crystal  symmetry  system  theory  remark  result  observed
Pb3SnS4  #15  -1.5% uniaxial deformation along [001]  N12  -  calculated lowest direct band-gap energy E_dir 0.258 eV  -
C10H15N3S8  #1  -  HSE06+D3  -  calculated lowest direct band-gap energy E_dir 2.639 eV  -
Sr2UCdO6  #225  -  DFT (PBEsol)  -  calculated lowest direct band-gap energy E_dir 1.786 eV  -
PtS  #84  -  sX-LDA  -  calculated lowest direct band-gap energy E_dir 1.295 eV  PtS (P42/mmc): optical gap 0.8 eV (298 K)
CdTiO3  #62  +1.6% uniaxial deformation along [001]  DFT-LDA  -  calculated lowest direct band-gap energy E_dir 2.119 eV  unstrained CdTiO3 (Pnma): band gap 2.8 eV (powder, diffuse reflectance)
Sr2TeSe2  #139  -  LAK  -  calculated lowest direct band-gap energy E_dir 1.713 eV  -
C10H8  P21/c  -  r2SCAN+D3(BJ)  -  calculated lowest direct band-gap energy E_dir 3.335 eV  band gap 5.0 eV (lower end of the quoted range of measured gaps)
Cu2ZnSiS2Se2  #42  under 4 GPa pressure  HSE06 hybrid DFT  -  calculated lowest direct band-gap energy E_dir 2.206 eV; harmonic average of the effective mass of holes over crystal directions 0.467 m0  -
C3H12AlN  #160  -  DFT-LDA  -  calculated lowest direct band-gap energy E_dir 5.104 eV  -
marcasite FeS2  Pnnm  +2.4% uniaxial strain along [010]  GW (G0W0 from PBE)  -  calculated lowest direct band-gap energy E_dir 1.249 eV  -
AuRhSe2  P63/mmc  -  LC-ωPBE  -  calculated lowest direct band-gap energy E_dir 6.125 eV  -
Zn3S2Se  #186  -  GW (G0W0 from r2SCAN)  -  calculated lowest direct band-gap energy E_dir 3.071 eV  -
Pb4Cd2Te5Se  #12  (001) in-plane biaxial strain of -1%  r2SCAN meta-GGA  -  calculated lowest direct band-gap energy E_dir 0.559 eV  -
HfZrTi2O8  #111  -  DSH  -  calculated lowest direct band-gap energy E_dir 4.822 eV; median optical transition energy E_med 9.148 eV  -
Si4Ge3Sn  Amm2  -  HSE06 hybrid DFT  -  calculated lowest direct band-gap energy E_dir 0.768 eV  -
SnGe2STe2  P-3m1  -  r2SCAN-L  doubtful: the gap is so narrow that the bands may be crossed or inverted  calculated lowest direct band-gap energy E_dir 0.112 eV  -